Computed values

CuW(100) [#129], 7.9 Å film by PET-OMat-S (machine-learned potential) => specific surface energy 2.47 J m⁻²
Zr2HfN3 [#164] by WC => mean density of states in a window of roughly ±0.4 eV centred on E_F 0.313 states/eV per atom
ordered Sn0.5Si0.5C [#156], Ge substituting for Si (site 1 of 3), 1 in 9 by GGA-PBEsol => cell length a 3.333 Å, c 16.41 Å, avg. dopant–NN distance (4 neighbors) 2.052 Å, atomic volume change ΔΩ/Ω_0 0.700 %
Cd4TeSe2S [#111] by PET-OMAD-S (machine-learned potential) => C44 21.42 GPa, highest phonon frequency at q = 0 for the cell used in the calculation 248.7 cm-1, Hill-averaged Poisson ratio 0.365, polycrystalline longitudinal elastic wave velocity v_l 3.543 km s⁻¹, transverse elastic wave velocity in the polycrystal 1.633 km s⁻¹, Debye temperature from elastic constants 178.9 K
ordered Ge0.5Si0.5O2 [#20] by vdW-DF-cx => calculated minimum direct energy gap 4.382 eV
PtHfS2Se2(110) [#44], 15.8 Å film by HSE06+D3(BJ)-ATM => calculated band gap 0.89 eV
Sb8SeSTe10 [P-1] by PET-OMAD-S+D3(BJ) (machine-learned potential) => atomic volume 28.6 Å^3/atom
TiZrHfN3 [#156], neutral Zr on the Hf site, 24-atom cell by r²SCAN => mean density of states in a window of roughly ±0.4 eV centred on E_F 0.338 states/eV per atom
TaTiSi4(110) [#22], 4.2 Å film by GGA-PBEsol (remark: doubtful: it includes the strain energy of another functional's geometry) => specific surface energy 2.28 J m⁻²
ordered Ga1.5Al0.5O3 [#8] by HSE06@PBE => calculated largest gap near E_F 4.537 eV, calculated HOMO-LUMO energy gap ΔE_HL 4.537 eV; vs measured: Ga1.5Al0.5O3 (alloy, monoclinic beta, C2/m): band gap 5.15 eV (film, XPS energy loss onset)
PtNi(11-20) [#166], 5.4 Å film by GGA-PBE => work function φ 5.01 eV
Zn2CaAsSb [#156], neutral Sb-site vacancy, 30-atom cell, from the pure elements by r²SCAN (remark: doubtful: it includes the strain energy of another functional's geometry) => E_form 2.23 eV